Calculated properties

rock-salt CdS in Fm3̄m by GGA-PBEsol (remark: doubtful: the gap is so narrow that the bands may be crossed or inverted) → calculated smallest direct gap 1.783 eV; vs expt.: CdS (P63mc): band gap = 2.4 eV (295 K)
SrMgOS in R3m, at 4 GPa by LDA → calculated smallest direct gap 2.161 eV
HfGeSi2O8 in P3m1 by r²SCAN → calculated smallest direct gap 4.777 eV
TaO₂F in P4/mmm, under uniaxial strain of -0.75% in the [110] direction by RPBE → calculated smallest direct gap 2.537 eV; vs expt.: unstrained TaO2F (perovskite-type with empty A site, Pm-3m): band gap = 4.1 eV (powder, diffuse reflectance)
inverse perovskite Ba₃PbO, (001) plane strained biaxially by -0.8% by B3LYP → calculated smallest direct gap 0.536 eV
W₂Se₃Te, sheet by r²SCAN → calculated smallest direct gap 1.523 eV
GaAl₂PAs₂ in P3m1, under uniaxial strain of +0.5% in the [0001] direction by HSE06@PBE → calculated smallest direct gap 2.184 eV
Rb₂S in Pnma by HSE06@PBE → calculated smallest direct gap 3.114 eV
W₃MoS₇Te, sheet, strained -1.2% along both in-plane axes by revTPSS → calculated smallest direct gap 1.743 eV
Li₄TiO₄ in Cmcm, shear strain of +6.75% between the [001] and [010] directions by WC → calculated smallest direct gap 4.663 eV
NaCl-type CsCl by GGA-PBEsol → calculated smallest direct gap 4.961 eV; vs expt.: CsCl (Pm-3m): band gap = 8.3 eV
AsGa₂AlN₄ in P4̄m2 by LAK (remark: doubtful: the gap is so narrow that the bands may be crossed or inverted) → calculated smallest direct gap 0.457 eV
CaMgAsI in Pmm2, (001) plane strained biaxially by +3% by mBJ → calculated smallest direct gap 2.298 eV
MoSeTe in P6₃mc, (0001) plane strained biaxially by +1.6% by PBEsol0 → calculated smallest direct gap 2.372 eV
AlBN₂ in Pmm2 by PBE0@PBE → calculated smallest direct gap 4.542 eV
InGa₂AlP₄ in P4̄m2, under uniaxial strain of +3% in the [001] direction by GW (G0W0@PBEsol) → calculated smallest direct gap 2.053 eV
Pb2MgS2Se in P3m1, on the lattice of Pb2CdS2Se by PW91 → calculated smallest direct gap 0.667 eV
SiZr3O8 in P-4m2 by GGA-PBEsol → calculated smallest direct gap 1.609 eV
wurtzite ZnO in P6₃mc by HSEsol → calculated smallest direct gap 2.307 eV; vs expt.: band gap = 3.2 eV (bulk)
InGa₃AlN₅ in Cm, under uniaxial strain of +2% in the [100] direction by GGA-PBE → calculated smallest direct gap 1.124 eV
Hf₃ZrO₈ in P4̄m2 by GGA-PBEsol → calculated smallest direct gap 4.361 eV
Ge4S2SeTe in Cm, -1.5% uniaxial strain along [001] by HSE06@PBE → calculated smallest direct gap 0.626 eV
MgSc2PbO6 in Imm2 by r²SCAN → calculated smallest direct gap 0.942 eV
AlGa₃O₆ in Cm by GGA-PBE → calculated smallest direct gap 2.614 eV; vs expt.: Al0.5Ga1.5O3 (alloy, monoclinic beta, C2/m): band gap = 5.15 eV (film, XPS energy loss onset)